Calculated properties

[DFT-r2SCAN] WIrPt2 (I-4m2): volume = 14.9 Å³ per atom
[DFT-r2SCAN] Pb4LaTe5 (I4/mmm, no. 139): volume = 35.2 Å³ per atom
[r²SCAN+U] Tl2WO6 (P2/c, no. 13): volume = 13.1 Å³ per atom
[DFT-r2SCAN] LiAgGa2O4 (Pc, no. 7): volume = 12.3 Å³ per atom
[DFT-r2SCAN] Ca12H4Si3O16 (P-4, no. 81): volume = 13.0 Å³ per atom
[PBE0] Ca2Y2O5 (Cmcm): volume = 14.1 Å³ per atom
[r²SCAN+rVV10] ilmenite-type MgSnO3: volume = 11.2 Å³ per atom
[r²SCAN+rVV10] AgAlTe2 (P-4m2, no. 115): volume = 30.2 Å³ per atom [expt.: AgAlTe2 (I-42d): volume 29.31 Å³/atom (diffraction)]